Computed values

Compound & Space group & Case & Theory & Volume per atom [A^3/atom] & measured \\
\hline
GaAgCuBO$_4$ & #82 & - & r2SCAN & 10.5 & - \\
Co$_6$NbTi & #225 & - & LDA & 11.0 & - \\
C$_{10}$H$_{14}$O$_4$Pt & #2 & (001) in-plane biaxial strain of -1.6% & r2SCAN+rVV10 & 8.8 & unstrained C10H14O4Pt (P-1): volume = 9.54 Å³/atom (200 K, diffraction) \\
PdFeSe$_4$ & #14 & - & HSE06 & 18.2 & - \\
SnMgP$_2$O$_8$ & #12 & (010) in-plane biaxial strain of +1% & PBEsol & 11.6 & - \\
SmZn₂Ge₂ & I4/mmm & - & PBEsol & 18.7 & - \\
ScGe$_2$SbTe$_5$ & #156 & at 2 GPa & rev-vdW-DF2 & 28.0 & - \\
C$_2$H$_3$P & #36 & at 3 GPa & r2SCAN+D3(BJ) & 10.6 & - \\